How well do first-principles methods describe C6H6AgNO4 (P21/c)?

Volume. Calculations give 9.43 Å³/atom with r2SCAN+rVV10. Measurements give 9.99 Å³/atom (296 K, diffraction).